Computed values

| Formula | Space group | Case | Method | Remark | Result | measured |
|---|---|---|---|---|---|---|
| Ag₂Au | P3̄m1 | In atom occupying an Ag lattice site, 25% In | PBEsol+D3 | - | DOS within ~0.4 eV of E_F 0.296 states/eV per atom | - |
| AsIn₃Sb₂ | P3m1 | - | PBEsol+D3(BJ) | doubtful | DOS within ~0.4 eV of E_F 0.061 states/eV per atom | - |
| hcp Cu | - | - | PW91 | - | DOS within ~0.2 eV of E_F 0.306 states/eV per atom; Fermi-surface average of v_F 10.70 10⁵ m/s | - |
| Fe₂O₁₄P₄Sr | P1̄ | - | GGA-PBE | not the ground state | a-axis lattice constant 4.889 Å; b 7.196 Å; length of lattice vector c 8.034 Å | a = 4.795, b = 7.108, c = 7.83 Å (diffraction, on the paper's own axes) |
| Ga₆In₆S₂Se₉Te | P31m | Sb atom occupying a Se lattice site (site 1 of 4), 1 in 9 | PET-OMAD-S+D3(BJ) (machine-learned potential) | - | substitutional energy 1.88 eV | - |
| CoFe(001) | Cmme | 7.9 Å film | PW91 | - | magnetic moment per atom 2.18 μB per atom | - |
| MgZn3O4 | Cm | (010) surface, 4.9 Å film | GGA-PBEsol | - | average nearest-neighbour interatomic distance 1.897 Å; film thickness t from the outermost nuclear positions 3.286 Å; minimum atomic pair distance r_min 1.858 Å | - |
| IIn(010) | Cmcm | 12.4 Å film | HSE06@PBE | - | electron affinity χ 2.93 eV | - |
| α-OSn | P4/nmm | - | DFT-LDA | - | volume 16.6 Å³ per atom | volume 17.48 Å³/atom (diffraction) |
| NaSn₅ | P4̄2₁m | In atom occupying a Na lattice site, 1 in 4 | r²SCAN | - | average nearest-neighbor distance at the 12-coordinate dopant site 3.597 Å; relative change in volume per atom 0.728 % | - |
| AsBiCu₄P₂S₄ | Pm | - | GGA-PBEsol | - | DOS within ~0.4 eV of E_F 0.121 states/eV per atom; Cu₄BiAs₃S₄–Cu₄BiP₃S₄ mixing energy (Pm endmembers as reference) 4.346 meV per atom | - |
| ZnInAlO4 | R3m | (11-20) surface, 6.6 Å film | HSE | - | theoretical energy band gap 3.23 eV | - |